DFT results

SrCa2Cd3O6 (strontium calcium cadmium oxide) (space group C2/m, #12) | DFT-PBEsol | cell volume per atom: 13.7 A^3/atom
NaBiSeTe (space group R3m) | DFT-PBEsol | electron effective mass: 0.14 mₑ
ZnBiInS4 (zinc bismuth indium sulfide) (space group Imma, #74) | PET-MAD-S 1.6+D3(BJ) (machine-learned potential) | isotropic shear modulus μ (Hill approximation): 24.77 GPa | E_VRH: 66.49 GPa | Poisson's ratio from the Hill-averaged bulk and shear moduli: 0.342 | longitudinal wave velocity of the polycrystalline aggregate: 4.386 km/s | polycrystalline shear wave velocity: 2.148 km/s | elastic Debye temperature θ_D: 253.0 K
TiMoSSe3 (space group P3m1, #156), +1.6% biaxial strain in the (0001) plane | vdW-DF-cx | density of states within about 0.2 eV of the Fermi energy: 0.391 states/eV per atom
L12 CrPd3 (space group Pm-3m) | SevenNet-0 (machine-learned potential) (remark: not the ground state) | cell volume per atom: 15.0 A^3/atom
beta-NiMn | DFT (r2SCAN) | cell volume per atom: 12.4 A^3/atom [experiment: volume = 13.23 Å³/atom (diffraction)]
cubic distrontium silicide (space group Fm-3m, #225), +0.8% biaxial strain in the (001) plane | GAM | cell volume per atom: 36.6 A^3/atom [experiment: unstrained Sr2Si (Pnma): volume = 33.35 Å³/atom (diffraction)]
Pt2Cu5Ni intermetallic (space group I4/mmm, #139), +1% biaxial strain in the (100) plane | EAM (force field) | cell volume per atom: 11.9 A^3/atom
Ba2AuCu2 intermetallic (space group R-3m, #166) | DFT (r2SCAN) | D_calc: 6.035 g/cm^3 | nearest-neighbor distance averaged over all atoms: 2.788 Å | cell parameter a: 4.457 Å | c lattice constant: 28.73 Å | mean distance between the gold site and the 6 closest atoms: 2.616 Å
Cu4SnGeS6 (space group Cm), +1% biaxial strain in the (100) plane | PET-OMat-S (machine-learned potential) | total energy per atom referenced to zero strain: 1.587 meV per atom | average in-plane stress (tensile positive): 1.290 GPa
In4NAs2Sb (space group I-4, #82) | HSEsol+SOC (remark: doubtful: the gap is so narrow that the bands may be crossed or inverted) | calculated lowest direct bandgap: 0.102 eV
In3GaTeS3 (space group Pm, #6) | DFT (r2SCAN) | lowest ω_opt(Γ) (< 0 if imaginary): 42.33 cm-1 | average ε_∞: 9.229 | direction-averaged n(0): 3.038
Fe2CoPt2Ni (space group P4mm) | DFT (LDA) | density of states within about 0.2 eV of the Fermi energy: 1.124 states/eV per atom | DOS spin polarization near E_F: -67.45 % | largest atomic spin magnetic moment: 2.871 μ_B
Mo2WN6 (space group C222) | BEEF-vdW | cell volume per atom: 21.0 A^3/atom
TiTaNb4N6 (titanium tantalum niobium nitride) (space group P-6m2, #187) | DFT (LDA) | formation energy from the elements: -1.57 eV per atom
CsZn2BO3Cl2 (space group R32, #155), -1.5% biaxial strain in the (0001) plane, other dimensions held | SevenNet-0 (machine-learned potential) | total energy per atom referenced to zero strain: 3.648 meV per atom | average in-plane stress (tensile positive): -1.666 GPa